DFT results

We ran rigid-ion Morse (force field) on Zn5MnO6 (space group P3m1) (remark: without LO-TO splitting) and found that its highest-frequency Γ mode without LO–TO splitting is 658 cm^-1.
Experimentally, CuAlO2 (rhombohedral delafossite, R-3m) has a highest zone-centre phonon of 767.2 cm⁻¹ (Raman spectroscopy). When 2H delafossite copper(I) aluminate is calculated with DFT (LDA) (remark: without LO-TO splitting), the highest-frequency Γ mode without LO–TO splitting is 862 cm^-1.
We ran MACE-MPA-0 (machine-learned potential) on PbMg3S4 (space group R3m) (remark: without LO-TO splitting) and found that its highest-frequency Γ mode without LO–TO splitting is 358 cm^-1.
We ran SevenNet-l3i5+D3(BJ) (machine-learned potential) on TaLi2OF5 (space group P3_1) (remark: without LO-TO splitting) and found that its highest-frequency Γ mode without LO–TO splitting is 903 cm^-1.
We ran DFT-PBEsol on Ga2Y (space group P6/mmm) (uniaxial strain ∥ [0001]: +3%) (remark: without LO-TO splitting) and found that its highest-frequency Γ mode without LO–TO splitting is 278 cm^-1.
We ran DFT-r2SCAN on ThB2C (space group R-3m) (remark: without LO-TO splitting) and found that its highest-frequency Γ mode without LO–TO splitting is 1314 cm^-1.
When CuAu-ordered Ga2PAs is calculated with r2SCAN+D4 (remark: without LO-TO splitting), the highest-frequency Γ mode without LO–TO splitting is 357 cm^-1.
When Ba2CsPI2 (space group P-6m2) (shear strain of +3.38% between the [0001] and [11-20] directions) is calculated with DFT-r2SCAN (remark: without LO-TO splitting), the highest-frequency Γ mode without LO–TO splitting is 224 cm^-1.
We ran PBE+U on SnZn6O8 (space group Fm-3m) (remark: without LO-TO splitting) and found that its highest-frequency Γ mode without LO–TO splitting is 557 cm^-1.
When gallium orthophosphate (space group I-4) is calculated with PBE+D3(BJ)-ATM (remark: without LO-TO splitting), the highest-frequency Γ mode without LO–TO splitting is 1015 cm^-1.
When PdPtSi (space group F-43m) is calculated with DFT (LDA) (remark: without LO-TO splitting), the highest-frequency Γ mode without LO–TO splitting is 339 cm^-1.
When HgPbSeTe (space group Pmm2) is calculated with PET-OMat-S (machine-learned potential) (remark: without LO-TO splitting), the highest-frequency Γ mode without LO–TO splitting is 124 cm^-1.
When TiPt (space group Pm-3m) (at the lattice parameters of NiTi) is calculated with EAM (force field) (remark: without LO-TO splitting), the highest-frequency Γ mode without LO–TO splitting is 256 cm^-1.
In the lab, InN (F-43m) shows a highest zone-centre phonon of 457 cm⁻¹ (film, Raman scattering). When wurtzite indium(III) nitride (space group P6_3mc) is calculated with LAK (remark: without LO-TO splitting), the highest-frequency Γ mode without LO–TO splitting is 565 cm^-1.
We ran GFN1-xTB (tight binding) on In2PAs (space group P-4m2) (remark: without LO-TO splitting) and found that its highest-frequency Γ mode without LO–TO splitting is 327 cm^-1.
When beta-tellurium trioxide (under biaxial strain of -4.5% in the (0001) plane) is calculated with DFT-PBEsol (remark: without LO-TO splitting), the highest-frequency Γ mode without LO–TO splitting is 808 cm^-1.
We ran PET-OMAD-S+D3(BJ) (machine-learned potential) on PtHfS4 (space group P2/m) ((100) plane strained biaxially by +2%, remaining dimensions unchanged) (remark: without LO-TO splitting) and found that its highest-frequency Γ mode without LO–TO splitting is 337 cm^-1.
When Al4N3P (space group Amm2) is calculated with DFT-PBEsol (remark: without LO-TO splitting), the highest-frequency Γ mode without LO–TO splitting is 662 cm^-1.
We ran DFT-r2SCAN on LISe (space group P-4m2) (remark: without LO-TO splitting) and found that its highest-frequency Γ mode without LO–TO splitting is 341 cm^-1.
We ran DFT-r2SCAN on AuCsSe (space group Cmcm) (remark: without LO-TO splitting) and found that its highest-frequency Γ mode without LO–TO splitting is 228 cm^-1.
When Al5ScN6 (space group C2/m) (under uniaxial strain of +2% in the [010] direction, other dimensions fixed) is calculated with DFT-PBEsol (remark: without LO-TO splitting), the highest-frequency Γ mode without LO–TO splitting is 734 cm^-1.
When SiSn (space group P6_3mc) (under biaxial strain of +1% in the (0001) plane) is calculated with DFT (LDA) (remark: without LO-TO splitting), the highest-frequency Γ mode without LO–TO splitting is 345 cm^-1.
We ran PET-OMat-S (machine-learned potential) on VTaC2 (space group P4/mmm) (remark: without LO-TO splitting) and found that its highest-frequency Γ mode without LO–TO splitting is 672 cm^-1.
We ran DFT-PBE on CuZnS2 (space group P3m1) (remark: without LO-TO splitting) and found that its highest-frequency Γ mode without LO–TO splitting is 311 cm^-1.
When Cd4SeTe3 (space group P3m1) (under biaxial strain of +1% in the (0001) plane) is calculated with bond-order (force field) (remark: without LO-TO splitting), the highest-frequency Γ mode without LO–TO splitting is 206 cm^-1.
When lithium metaborate (space group P2_1/c) (under an applied pressure of 2 GPa) is calculated with DFT-PBEsol (remark: without LO-TO splitting), the highest-frequency Γ mode without LO–TO splitting is 1467 cm^-1.
As measured, unstrained BAs (zinc blende, F-43m) has a highest zone-centre phonon of 697.7 cm⁻¹ (single crystal, Raman spectroscopy). When wurtzite BAs (space group P63mc) (-1.2% biaxial strain in the (0001) plane) is calculated with DFT-PBEsol (remark: without LO-TO splitting), the highest-frequency Γ mode without LO–TO splitting is 710 cm^-1.
We ran rVV10 on InBN2 (space group Pmma) (remark: without LO-TO splitting) and found that its highest-frequency Γ mode without LO–TO splitting is 1271 cm^-1.
When CdAgMg2 (space group Fm-3m) (under an applied pressure of 8 GPa) is calculated with PET-OMAD-S (machine-learned potential) (remark: without LO-TO splitting), the highest-frequency Γ mode without LO–TO splitting is 271 cm^-1.
Experimentally, CuO (monoclinic tenorite, C2/c) at ambient pressure has a highest zone-centre phonon of 633.5 cm⁻¹ (powder, in situ Raman). We ran PET-MAD-S 1.6 (machine-learned potential) on NaCl-type copper(II) oxide (under an applied pressure of 12 GPa) (remark: without LO-TO splitting) and found that its highest-frequency Γ mode without LO–TO splitting is 424 cm^-1.
We ran DFT-PBE on Zn3CdTe4 (space group Cm) (under an applied pressure of 12 GPa) (remark: without LO-TO splitting) and found that its highest-frequency Γ mode without LO–TO splitting is 253 cm^-1.
We ran WC on Na6PBi (space group P-6m2) (under biaxial strain of +2.25% in the (0001) plane) (remark: without LO-TO splitting) and found that its highest-frequency Γ mode without LO–TO splitting is 215 cm^-1.